Computed values

At the r2SCAN level, As2In2STe5 (R3m) (fixed Bi2As2STe5 cell) shows a theoretical minimum direct band gap of 0.634 eV.
According to WC, Na2PtS2 (Immm) has a lowest Γ-point phonon frequency excluding acoustic modes (imaginary reported as negative) of 91.43 cm^-1.
In experiments on PdSn2 (tetragonal, I41/acd), the Debye temperature is 172.2 K (calorimetric, low-temperature heat capacity). At the vdW-DF2 level, PdSn2 (Fm-3m) shows an elastic modulus C44 of 8.77 GPa, a Poisson's ratio (Hill) of 0.401, a longitudinal sound velocity vl (polycrystalline) of 3.071 km/s, an aggregate shear-wave velocity VS of 1.248 km/s and a θD^el of 141.2 K.
According to PET-OMAD-S+D3(BJ) (machine-learned potential), Ga5InSe3Te3 (Cm) (ε_[010] = +2%, uniaxial) has a V/N of 26.0 Å^3/atom.
According to HISS, Cu2GdMg (Fm-3m) has a bulk modulus B of 65 GPa.
According to LDA, Bi4CaO8Sr (Cm) (remark: doubtful: it includes the strain energy of another functional's geometry) has an energy relative to the composition-weighted average of SrBi2O4 and CaBi2O4 in their C2/m forms of 3.587 meV/atom.
At the r2SCAN level, Cu2Sc3Zn (P4/mmm) (remark: without LO-TO splitting) shows a highest phonon wavenumber at q = 0 (without LO–TO splitting) of 239 cm^-1.
At the r2SCAN level, AlInMgSe4 (I-4) ((110) biaxial strain, ε = +1%) shows a V/N of 27.8 Å^3/atom.